DFT results

Formula; Symmetry; Case; Method; Remark; Theoretical energy gap [eV]; experiment
Li2SO4·H2O; P21; on the r2SCAN structure; PBEsol-1/2; -; 8.84; -
MoF5; C2/m; -; revPBE+D3; D3 may have made this false; 0.37; -
ZnAl2O4 spinel; Fd-3m; on the r2SCAN structure; r²SCAN0; -; 7.18; -
orthorhombic KClO4; -; -; r²SCANh; -; 7.87; band gap = 6.0 eV (approximate value)
Ba3MgTa2O9; P-3m1; -; MS2; -; 3.63; -
SrFe12O19; P63/mmc; -; PBE0; -; 3.46; smallest direct gap = 1.7 eV
low-temperature argyrodite Ag8SnSe6; -; -; r²SCAN0; it relaxed far from the starting structure; 1.64; optical gap = 0.83 eV (β', 295 K, absorption edge)
tetragonal CsPb2Br5; -; lattice parameters and atomic positions from r2SCAN+rVV10; HSE06; -; 3.90; optical gap = 3.8 eV (powder, diffuse reflectance onset)
PbVO3Cl; Pnma; lattice parameters and atomic positions from r2SCAN+rVV10; r²SCAN with its own U and V; -; 3.67; band gap = 2.25 eV (powder, diffuse reflectance)
defect chalcopyrite HgGa2S4; -; -; r²SCANh; -; 2.68; band gap = 2.84 eV (defect chalcopyrite, 298 K)
Ba2SmInTe5; Cmc2_1; -; r²SCAN0; 4f levels left out; 2.28; -
Cs3Sb2Br9; P-3m1; lattice parameters and atomic positions from r2SCAN+rVV10; mTASK; -; 2.66; optical gap = 2.52 eV (powder, absorption edge)
chalcopyrite MnGeAs2; -; r2SCAN-optimized structure; PBE0; -; 2.31; -
DyVO4; I4_1/amd; r2SCAN-optimized structure; LAK; 4f levels left out; 3.46; band gap = 3.72 eV (powder, diffuse reflectance)
PrLuSe3; Cmcm; on the r2SCAN+rVV10 structure; B3LYP; 4f levels left out; 1.57; band gap = 1.56 eV (powder, diffuse reflectance)
1T-VSe2; P-3m1; -; HSE06; -; 0.00; -